{"compound": "N2 Ta1 W1", "space_group": "P3m1", "system": "-1% [0001] uniaxial strain", "method": "DFT-LDA", "density of states N(E) averaged over approximately EF ± 0.2 eV [states/eV per atom]": 0.685, "avg. Fermi velocity vF [10⁵ m/s]": 3.047, "strain energy [meV/atom]": 1.130, "tension-positive uniaxial stress [GPa]": -3.225}
{"compound": "A15 V₃Pt", "space_group": "Pm-3n", "system": "+3% [001] uniaxial strain", "method": "LAK", "density of states N(E) averaged over approximately EF ± 0.2 eV [states/eV per atom]": 1.208}
{"compound": "PtNi", "space_group": "R-3m", "system": "on the lattice of PtCu", "method": "DFT (PBE)", "density of states N(E) averaged over approximately EF ± 0.2 eV [states/eV per atom]": 1.529, "avg. Fermi velocity vF [10⁵ m/s]": 3.156, "spin polarisation of the electronic states near the Fermi level [%]": -69.06, "largest single-site spin moment (m_max) [μB]": 0.817, "experiment": "unstrained Ni0.5Pt0.5 (alloy, Fm-3m): ordered moment 0.28 μB (for Ni, magnetic diffuse neutron scattering)"}
{"compound": "C2 Ge2 Nb1 Si3", "space_group": "P3m1", "method": "DFT-LDA", "density of states N(E) averaged over approximately EF ± 0.2 eV [states/eV per atom]": 0.373}